Benchmark for LaMg2Ni (Cmcm)

Volume: calculated: PET-OMat-S (machine-learned potential) 22.27 Å³/atom; DFT (PBEsol) 21.57 Å³/atom; DFT (PBE) 22.51 Å³/atom; r2SCAN meta-GGA 22.31 Å³/atom; BEEF-vdW 22.78 Å³/atom; r2SCAN+rVV10 22.06 Å³/atom | lab: 22.75 Å³/atom (diffraction)